First-principles data

Calculations on Au2CdI4 (P-42m) (cell parameters taken from Ag2CdI4) with DFT-PBEsol yield a calculated band gap of 0.8 eV. Calculations on AgCuGa (P-6m2) with DFT-HSE06 yield a calculated band gap of 0.0 eV. Calculations on Cd3Se7Zn4 (R3m) with Stillinger-Weber (force field) yield a modulus of rigidity (Hill average) of 29.94 GPa, a modulus of elasticity (Hill average) of 77.22 GPa, a single-crystal elastic constant C11 of 114.0 GPa, a single-crystal elastic constant C12 of 44.11 GPa, a single-crystal elastic constant C13 of 35.39 GPa and a single-crystal elastic constant C33 of 95.99 GPa. With rigid-ion Morse (force field), we obtain for akimotoite (MgO3Si) (+1.5% [0001] uniaxial strain) an E_strain of 2.098 meV/atom and a stress along the uniaxial loading direction (positive for tension) of 4.822 GPa. With GFN1-xTB (tight binding), we obtain for PtS (P42/m) (+1.5% equibiaxial strain in (001)) a mean atomic volume of 18 Å³ per atom. Experiment gives unstrained PtS (P42/mmc) a volume of 18.36 Å³/atom (diffraction). Calculations on MgRuIn (Pmmm) with DFT-r2SCAN (remark: without LO-TO splitting) yield a highest optical phonon frequency at Γ of 310 1/cm. Calculations on NaAlS2 (I-4m2) with DFT-PBEsol yield a calculated direct band gap of 2.850 eV. With PET-OMAD-S (machine-learned potential), we obtain for Mg4S3Se2Zn (R3m) an E_f of -1.2 eV/atom.